PET-OMat-S (machine-learned potential) run on ordered NiS₀.₅Se₀.₅ (#187) finished: volume = 14.4 Å³/atom
DFT-r2SCAN run on SnGe₂N₄ (#6) finished: volume = 13.6 Å³/atom
DFT-PBEsol run on WTi₃C₄ (#166) finished: volume = 10.0 Å³/atom
PET-OMat-S (machine-learned potential) run on B20 CoSi (P213) finished: volume = 10.9 Å³/atom
SevenNet-0+D3(BJ) (machine-learned potential) run on Al₆AsP₂Sb₃ (#157) finished: volume = 24.6 Å³/atom
PET-OMAD-S+D3(BJ) (machine-learned potential) run on Cs2Pb2I5Br (I4/mmm) finished: volume = 45.0 Å³/atom
DFT-PBE run on CuAu-ordered Ga2SbAs (P-4m2) finished: volume = 26.8 Å³/atom
DFT-PBE run on ordered Ge₀.₅Sn₀.₂₅Si₀.₂₅O₂ (#1) finished: volume = 16.5 Å³/atom
MACE-MPA-0 (machine-learned potential) run on tungsten mononitride (WN) (#186) finished: volume = 12.0 Å³/atom [measured: WN (P-6m2): volume 10.23 Å³/atom (diffraction)]
MACE-MPA-0 (machine-learned potential) run on IrNi₂Cu₂Al₅ (#8) finished: volume = 14.0 Å³/atom
DFT-PBE run on PtSiS (#198) finished: volume = 16.6 Å³/atom
DFT-PBE run on SiSe2 (I-42d) finished: volume = 27.4 Å³/atom [measured: SiSe2 (Ibam): volume 28.28 Å³/atom (diffraction)]
DFT-PBEsol run on L10 PdNi finished: volume = 12.6 Å³/atom
PET-OMat-S (machine-learned potential) run on V₃Al₃Bi₂Sb (#5) finished: volume = 18.1 Å³/atom
DFT-PBEsol run on HfTiMo2Si4 (C2/m) finished: volume = 15.1 Å³/atom
DFT-r2SCAN run on KWO₃ (#221) finished: volume = 12.1 Å³/atom